Benchmark for C18H8F16I2N4 (P-1)

Volume
- calculated, r2SCAN+rVV10: 11.75 Å³/atom
- expt.: 12.54 Å³/atom (153 K, diffraction)